* CaPd2Si2 (I4/mmm): PET-OMAD-S (machine-learned potential) volume 17.0 Å³ per atom
* BaCuO2 (Cmcm), (0 0 1) surface plane, 8.0-Å-thick slab: MACE-MPA-0 (machine-learned potential) surface energy 0.56 J/m²
* GeSiTi (Fdd2), Zn_{Si} defect, site fraction 1/12: DFT (r2SCAN) density of states within about 0.4 eV of the Fermi level 0.376 states/eV per atom
* Mo3STe7W (Pm): DFT (r2SCAN) density of states within about 0.4 eV of the Fermi level 0.290 states/eV per atom
* BaCd2P2 (P-3m1): DFT (PBEsol) calculated band gap 0.68 eV; vs experiment: band gap 1.46 eV (powder, photoluminescence)
* diamond cubic Si (Fd-3m), N substituting for Si, 1 in 54: DFT (PBE) substitution energy 1.53 eV
* In3S5Sb3SeTe3, nanosheet: DFT (PBEsol) (remark: doubtful) ionization energy 5.90 eV
* CN2Nb4 (I-4m2): PET-OMat-S (machine-learned potential) shear modulus (Hill average) 133.5 GPa, Young's modulus (Hill average) 339.9 GPa, elastic constant C11 533.5 GPa, elastic constant C12 105.3 GPa, elastic constant C13 123.9 GPa, elastic constant C33 470.3 GPa